Simulation summary

According to HSE06, Ca2Ni3CuSiGe [P3m1] has a formation energy from the elements of -0.45 eV atom⁻¹. As measured, Nb2N (phase not stated) has a formation enthalpy of -61.1 kcal/mol, or -0.883 eV/atom (298 K). According to r2SCAN, Nb2N [I41/amd] has a formation energy from the elements of -0.99 eV atom⁻¹. According to r2SCAN, Co10CuRu [Cm] (remark: doubtful: it includes the strain energy of another functional's geometry) has a formation energy from the elements of 0.10 eV atom⁻¹. At the SevenNet-0 (machine-learned potential) level, ScAuIn [P-62m] shows a formation energy from the elements of -0.66 eV atom⁻¹. Experiment gives PdCu (Pm-3m) a formation enthalpy of -25.3 kJ/mol. At the mBEEF level, PdCu [R-3m] (remark: doubtful: it includes the strain energy of another functional's geometry) shows a formation energy from the elements of -0.10 eV atom⁻¹. According to PET-OMat-S (machine-learned potential), Ni5Bi3In4 [P3m1] has a formation energy from the elements of 0.08 eV atom⁻¹. At the PET-OMat-S (machine-learned potential) level, Hg2PbBi5 [Cm] (remark: doubtful: it relaxed to a cell whose proportions differ from the given one's by over 8%) shows a formation energy from the elements of 0.09 eV atom⁻¹. At the optPBE-vdW level, MnAu2Ag6 [P-1] (remark: doubtful: it includes the strain energy of another functional's geometry) shows a formation energy from the elements of 0.03 eV atom⁻¹.